DFT results

1. Ge₂Si₂C (space group R3m), ε_biax = -3% in the (0001) plane: GFN1-xTB (tight binding) density of states within about 0.2 eV of the Fermi level 0.224 states/eV per atom, energy relative to the unstrained cell 18.15 meV/atom, mean in-plane stress, positive in tension -5.070 GPa
2. NiAs-type MnSe (space group P63/mmc): PET-OMat-S (machine-learned potential) volume 19.1 Å³ per atom [observed: MnSe (P63mc): volume 24.70 Å³/atom (diffraction)]
3. TiV2NbO8 (space group Cmmm): PBE volume 10.8 Å³ per atom
4. WMoSeSTe2 (space group P3m1): GW (G0W0@LDA) (remark: doubtful) calculated band gap 0.95 eV
5. NaTlI₂ (space group P4/mmm), in the TlInI₂ lattice: HSE06 calculated band gap 2.74 eV
6. TeSeO6 (space group P6/mmm): PET-OMAD-S (machine-learned potential) volume 14.1 Å³ per atom
7. CuPt-ordered InAlP2 (space group R3m): PET-MAD-S 1.6 (machine-learned potential) energy of formation -0.53 eV per atom
8. Ga7N4P3 (space group R3m): PBEsol energy of formation -0.28 eV per atom